DFT results

Q: What does DFT (PBEsol) give for SrCaRu2O6 in I-42m?
A: The a-axis length is 5.427 Å, the lattice parameter c is 7.869 Å, the D_calc is 6.101 g/cm^3 and the ⟨dNN⟩ is 2.067 Å.

Task: estimate the DFT (PBE) result for SnCN2 in Ima2 (remark: doubtful: it includes the strain energy of another functional's geometry).
Answer: formation energy 0.86 eV per atom

Q: What does DFT (PBE) give for AlIn in P4/mmm (+4.5% uniaxial strain along [001], other dimensions held)?
A: The ⟨dNN⟩ is 3.195 Å, the minimum first-shell distance around Al is 3.195 Å and the largest Al–ligand distance in the first coordination shell is 3.217 Å.

Task: estimate the DFT (r2SCAN) result for AlBN2 in P-4m2 (+2% biaxial strain in the (100) plane).
Answer: E_strain 13.18 meV/atom and avg. in-plane stress (+ = tension) 12.87 GPa

Task: estimate the PET-OMAD-S (machine-learned potential) result for InAlN2 in Cm.
Answer: bulk modulus K 160 GPa

Q: What does DFT (r2SCAN) give for TiSiO4 in F-43m?
A: The Voigt-Reuss-Hill Poisson ratio ν_VRH is 0.392, the longitudinal acoustic velocity (polycrystalline average) is 9.197 km/s, the S-wave velocity of the polycrystalline material is 3.874 km/s and the Debye temperature ΘD from the average sound velocity is 476.1 K.

Q: What does PET-OMat-S (machine-learned potential) give for HfTaSi2 in R-3m?
A: The lowest Γ-point phonon frequency excluding acoustic modes (imaginary reported as negative) is 112.3 cm-1.

Q: What does PET-OMAD-S (machine-learned potential) give for In3NPAs in P3m1 (+4.5% biaxial strain in the (0001) plane)?
A: The mean atomic volume is 24.2 Å3/atom.

Task: estimate the DFT (PBEsol) result for YAlO3 in R-3c (+0.5% biaxial strain in the (0001) plane).
Answer: mean atomic volume 10.1 Å3/atom
When unstrained YAlO3 (P63/mmc) is measured, the volume is 12.34 Å³/atom (diffraction).

Q: What does SevenNet-l3i5 (machine-learned potential) give for ZnS in P63mc (+2% biaxial strain in the (0001) plane)?
A: The E_strain is 6.783 meV/atom and the avg. in-plane stress (+ = tension) is 2.613 GPa.

Q: What does DFT (PBEsol) give for Ga2AlN3 in P3m1 (at 16 GPa)?
A: The me* is 0.26 m₀.

Q: What does LDA (VWN) give for 3C-SiC (+3% shear strain between [001] and [110])?
A: The computed smallest valence-to-conduction band gap at the same k-point is 4.284 eV.
In experiments on unstrained SiC (cubic, F-43m), the smallest direct gap is 6.0 eV (300 K).

Task: estimate the SevenNet-0 (machine-learned potential) result for W2Mo3 in C2/m (-0.75% uniaxial strain along [100]).
Answer: mean atomic volume 16.1 Å3/atom

Task: estimate the DFT (PBE) result for Ge3N2P2 in Pm.
Answer: mean atomic volume 16.5 Å3/atom

Task: estimate the DFT (r2SCAN) result for TiNiSi2 in Pmn21.
Answer: formation energy -0.54 eV per atom

Q: What does TASK give for K2Se in Fm-3m (on the lattice of K2Te)?
A: The me* is 0.43 m₀.

Q: What does PET-MAD-S 1.6+D3(BJ) (machine-learned potential) give for SnSi6C7 in R3m (-0.75% uniaxial strain along [0001])?
A: The E_strain is 0.926 meV/atom and the stress along the uniaxial loading direction (positive for tension) is -3.607 GPa.

Task: estimate the DFT (PBE) result for InGa2AlO6 in R3.
Answer: me* 0.24 m₀

Task: estimate the DFT (PBEsol) result for MgLi6Zn in P4/mmm (on the lattice of MgAg6Zn).
Answer: N(E) within ~0.2 eV of EF 0.397 states/eV per atom

Q: What does DFT (LDA) give for CsRbMgSe2 in P-4m2?
A: The lowest Γ-point phonon frequency excluding acoustic modes (imaginary reported as negative) is 51.58 cm-1.

Task: estimate the DFT (PBE) result for Ho4Ni3Al16 in P4/mmm.
Answer: mean atomic volume 17.6 Å3/atom

Q: What does DFT (PBE) give for Zn4InGaO7 in P63/mmc (+1.2% biaxial strain in the (0001) plane)?
A: The mean atomic volume is 12.4 Å3/atom.

Q: What does PET-OMat-S (machine-learned potential) give for Ag3Cu3Sn2 in Pm?
A: The formation energy is 0.04 eV per atom.

Q: What does rev-vdW-DF2 give for GeBi2Ga2Te7 in P-3m1?
A: The D_calc is 7.000 g/cm^3, the ⟨dNN⟩ is 2.954 Å, the a-axis length is 4.231 Å, the lattice parameter c is 23.31 Å and the mean distance d_avg of the 6 nearest atoms from the Ga site is 2.943 Å.